Simulation summary

When PtS2 (P-3m1) is measured, the highest zone-centre phonon is 343 cm⁻¹ (film, Raman). According to r2SCAN+rVV10, PtS₂ (platinum(IV) sulfide) (P3̄m1, No. 164) (+2% biaxial strain in the (0001) plane, other dimensions held) (remark: doubtful: it relaxed to a cell whose proportions differ from the given one's by over 8%; without LO-TO splitting) has a highest phonon wavenumber at q = 0 (without LO–TO splitting) of 331 cm⁻¹.

According to DFT-PBEsol, Ba2HfZrO6 (P4/mmm) (remark: without LO-TO splitting) has a highest phonon wavenumber at q = 0 (without LO–TO splitting) of 726 cm⁻¹.

According to DFT-PBE, TaNb₂Sb₃ (Cm, No. 8) (remark: without LO-TO splitting) has a highest phonon wavenumber at q = 0 (without LO–TO splitting) of 230 cm⁻¹.

Experiment gives unstrained FeSi (cubic B20, P213) a highest zone-centre phonon of 454 cm⁻¹ (single crystal, 4 K, far-infrared reflectivity). At the DFT-PBEsol level, epsilon-iron monosilicide (+1.6% biaxial strain in the (001) plane) (remark: without LO-TO splitting) shows a highest phonon wavenumber at q = 0 (without LO–TO splitting) of 472 cm⁻¹.

According to DFT-PBEsol, In6As5Sb (P3m1) (remark: without LO-TO splitting) has a highest phonon wavenumber at q = 0 (without LO–TO splitting) of 222 cm⁻¹.

According to DFT (r2SCAN), GaAlN2 (Pmc21) (-1% uniaxial strain along [010]) (remark: without LO-TO splitting) has a highest phonon wavenumber at q = 0 (without LO–TO splitting) of 738 cm⁻¹.

At the DFT-PBE level, PbTiO₂Te (P4/mmm, No. 123) (remark: without LO-TO splitting) shows a highest phonon wavenumber at q = 0 (without LO–TO splitting) of 337 cm⁻¹.

According to PET-OMat-S (machine-learned potential), wurtzite CdSe (P63mc) (+2% uniaxial strain along [0001]) (remark: without LO-TO splitting) has a highest phonon wavenumber at q = 0 (without LO–TO splitting) of 169 cm⁻¹.

In experiments on unstrained HfO2 (monoclinic, P21/c), the highest zone-centre phonon is 774 cm⁻¹ (highest Raman-active mode, Raman spectroscopy). According to DFT-PBEsol, HfO2 (Pca21) (+2.4% uniaxial strain along [100], other dimensions held) (remark: without LO-TO splitting) has a highest phonon wavenumber at q = 0 (without LO–TO splitting) of 713 cm⁻¹.

At the DFT (r2SCAN) level, Li₂MgZrO₄ (I4̄m2, No. 119) (+1.6% uniaxial strain along [001]) (remark: without LO-TO splitting) shows a highest phonon wavenumber at q = 0 (without LO–TO splitting) of 548 cm⁻¹.

At the PBE+D3(BJ) level, TiZrS₄ (P3m1, No. 156) (remark: without LO-TO splitting) shows a highest phonon wavenumber at q = 0 (without LO–TO splitting) of 365 cm⁻¹.

At the MACE-MPA-0 (machine-learned potential) level, LiSbZr₂O₆ (C2/m, No. 12) (remark: without LO-TO splitting) shows a highest phonon wavenumber at q = 0 (without LO–TO splitting) of 754 cm⁻¹.